{"formula": "In2GaAs3", "sg": "I-4m2, #119", "xc": "LDA", "remark": "without LO-TO splitting", "maximum zone-center phonon frequency (no LO-TO splitting) [cm⁻¹]": 244}
{"formula": "CuBaH3", "sg": "Pm-3m, #221", "xc": "PBEsol", "remark": "without LO-TO splitting", "maximum zone-center phonon frequency (no LO-TO splitting) [cm⁻¹]": 888}
{"formula": "Ag8Cu7Al", "sg": "P3m1, #156", "xc": "PET-OMat-S (machine-learned potential)", "remark": "without LO-TO splitting", "maximum zone-center phonon frequency (no LO-TO splitting) [cm⁻¹]": 327}
{"formula": "nickel chloride", "sg": "R-3m, #166", "case": "lattice fixed to that of NiBr2", "xc": "rev-vdW-DF2", "remark": "without LO-TO splitting", "maximum zone-center phonon frequency (no LO-TO splitting) [cm⁻¹]": 236}
{"formula": "Hg6SSe4Te", "sg": "P3m1, #156", "xc": "MACE-MPA-0 (machine-learned potential)", "remark": "without LO-TO splitting", "maximum zone-center phonon frequency (no LO-TO splitting) [cm⁻¹]": 221}
{"formula": "molybdenum disulfide", "case": "atomically thin sheet, +1% equibiaxial in-plane strain", "xc": "LAK", "remark": "doubtful: the differences between the cells may be largely numerical noise or rounding; without LO-TO splitting", "maximum zone-center phonon frequency (no LO-TO splitting) [cm⁻¹]": 459}
{"formula": "AuAgHg2", "sg": "Fm-3m, #225", "xc": "PBE", "remark": "without LO-TO splitting", "maximum zone-center phonon frequency (no LO-TO splitting) [cm⁻¹]": 92}
{"formula": "cubic CaMoO3", "xc": "PBEsol+U", "remark": "without LO-TO splitting", "maximum zone-center phonon frequency (no LO-TO splitting) [cm⁻¹]": 702}
{"formula": "HgZn2O3", "sg": "C2, #5", "xc": "MACE-MPA-0 (machine-learned potential)", "remark": "without LO-TO splitting", "maximum zone-center phonon frequency (no LO-TO splitting) [cm⁻¹]": 472}
{"formula": "Cs4BiSbCl12", "sg": "P-3m1, #164", "xc": "MACE-MPA-0 (machine-learned potential)", "remark": "without LO-TO splitting", "maximum zone-center phonon frequency (no LO-TO splitting) [cm⁻¹]": 316}
{"formula": "tetragonal bismuth oxybromide", "sg": "P4/nmm, #129", "case": "-0.75% [100] uniaxial strain", "xc": "optB88-vdW", "remark": "without LO-TO splitting", "maximum zone-center phonon frequency (no LO-TO splitting) [cm⁻¹]": 433}
{"formula": "pyrargyrite (Ag3SbS3)", "sg": "R3c", "case": "at 2 GPa", "measured": "Ag3SbS3 (R3c) at ambient pressure: highest zone-centre phonon = 322 cm⁻¹ (powder, 77 K, infrared absorption)", "xc": "PBE", "remark": "without LO-TO splitting", "maximum zone-center phonon frequency (no LO-TO splitting) [cm⁻¹]": 322}
{"formula": "Al3P2As", "sg": "P3m1", "xc": "PET-OMAD-S (machine-learned potential)", "remark": "without LO-TO splitting", "maximum zone-center phonon frequency (no LO-TO splitting) [cm⁻¹]": 428}
{"formula": "In2GaAlN4", "sg": "P21, #4", "case": "[100], [010] shear strain component = +1.5%", "xc": "PBEsol", "remark": "without LO-TO splitting", "maximum zone-center phonon frequency (no LO-TO splitting) [cm⁻¹]": 696}
{"formula": "rock-salt SrSe", "sg": "Fm-3m", "measured": "zone-centre TO phonon = 141 cm⁻¹", "xc": "PBEsol", "remark": "without LO-TO splitting", "maximum zone-center phonon frequency (no LO-TO splitting) [cm⁻¹]": 137}
{"formula": "IrCo2NiPt4", "sg": "P4/mmm, #123", "xc": "PET-OMat-S (machine-learned potential)", "remark": "without LO-TO splitting", "maximum zone-center phonon frequency (no LO-TO splitting) [cm⁻¹]": 186}